Simulation summary

WNi3 (P4/mmm) | DFT (PBEsol) | heat of formation 0.04 eV atom⁻¹
Co2Cu (I4/mmm) | SevenNet-0 (machine-learned potential) (remark: doubtful: it relaxed to a cell whose proportions differ from the given one's by over 8%) | heat of formation 0.06 eV atom⁻¹
BaSr3In4As2P2 (I4mm), (1,1) superlattice | PET-MAD-S 1.6 (machine-learned potential) | heat of formation -0.86 eV atom⁻¹
Ir2SnPb (P-6m2) | DFT (PBEsol) | heat of formation 0.03 eV atom⁻¹
Y2CrFeIn (Pmmm), (1,1) superlattice | PET-OMat-S (machine-learned potential) | heat of formation -0.09 eV atom⁻¹
Nb6GeSb (P-4m2), (2,2) superlattice | HSE06 hybrid DFT | heat of formation -0.41 eV atom⁻¹
CoPt3Al2 (Cm) | r2SCAN meta-GGA (remark: doubtful: it includes the strain energy of another functional's geometry) | heat of formation -0.63 eV atom⁻¹
YLuNi4Sb2 (P-6m2), (1,1) superlattice | r2SCAN meta-GGA | heat of formation -0.62 eV atom⁻¹
AlB2-type calcium disilicide (P6/mmm) | r2SCAN meta-GGA | heat of formation -0.33 eV atom⁻¹; vs measured: CaSi2 (C12, R-3m): formation enthalpy -151 kJ/mol (298 K)
TiCo2Al2 (R3m) | DFT (PBEsol) | heat of formation -0.18 eV atom⁻¹
Y2ZnAl (P4/mmm) | HSE06 hybrid DFT (remark: doubtful: it includes the strain energy of another functional's geometry) | heat of formation -0.47 eV atom⁻¹
1T-ZrTe2 (P-3m1) | RPA@PBEsol (remark: doubtful: it includes the strain energy of another functional's geometry) | heat of formation -1.00 eV atom⁻¹; vs measured: formation enthalpy -294.1 kJ/mol (powder, 298.15 K, fluorine combustion calorimetry)
Cs2Pb2AsP (R3m), (1,1) superlattice | WC (remark: doubtful: it includes the strain energy of another functional's geometry) | heat of formation -0.31 eV atom⁻¹
Ca2Cu3Ga (R-3m) | r²SCAN+SOC (remark: doubtful: it includes the strain energy of another functional's geometry) | heat of formation -0.20 eV atom⁻¹
Fe3CuBi2Sb2Te4 (P1), (2,2) superlattice | HSE06 hybrid DFT (remark: not the ground state; doubtful: it includes the strain energy of another functional's geometry) | heat of formation 0.01 eV atom⁻¹
CrFeNi8 (P4/m), (1,1) superlattice | SCAN (remark: doubtful: it includes the strain energy of another functional's geometry) | heat of formation -0.01 eV atom⁻¹
Ta3Nb3Te2 (R-3), (2,2) superlattice | N12 | heat of formation -0.17 eV atom⁻¹
FeCo3Al2 (P4/mmm) | r²SCAN-L (remark: doubtful: it includes the strain energy of another functional's geometry) | heat of formation -0.45 eV atom⁻¹
CuSF (C2/m) | DFT-LDA | heat of formation -0.81 eV atom⁻¹
RbScSeS (Pm), (1,1) superlattice | DFT (PBEsol) | heat of formation -1.68 eV atom⁻¹
RbKCu2C4 (P-4m2), (1,1) superlattice | MS-PBEl | heat of formation 0.26 eV atom⁻¹
O1-nickel dioxide | RPA@r²SCAN | heat of formation -0.72 eV atom⁻¹
PtGeO (Pca21) | MACE-MPA-0 (machine-learned potential) | heat of formation -0.78 eV atom⁻¹
NbAsP (Cm) | HSE06 hybrid DFT | heat of formation -0.74 eV atom⁻¹
Cs3RbSn4Bi2Sb2 (Pm), 2 + 2 superlattice | DFT (PBEsol) | heat of formation -0.32 eV atom⁻¹
VCoSi (P63/mmc) | HSE06 hybrid DFT (remark: doubtful: it includes the strain energy of another functional's geometry) | heat of formation -0.32 eV atom⁻¹
ScHfRuCo (P4mm) | SevenNet-l3i5 (machine-learned potential) | heat of formation -0.59 eV atom⁻¹
Sr2InSi (Amm2) | r2SCAN meta-GGA | heat of formation -0.54 eV atom⁻¹
Sr2Ag2Bi2Se3S3 (Pm), (1,1) superlattice | DFT (PBEsol) | heat of formation -0.86 eV atom⁻¹
Hf4C3S (Cmmm) | DFT (PBEsol) | heat of formation -1.13 eV atom⁻¹
Ca2CdZnSe2S2 (Pm), (2,2) superlattice | PET-MAD-S 1.6+D3(BJ) (machine-learned potential) | heat of formation -1.43 eV atom⁻¹
Ti2ZnCdMg4 (P4/mmm), (2,2) superlattice | HSE06 hybrid DFT | heat of formation 0.09 eV atom⁻¹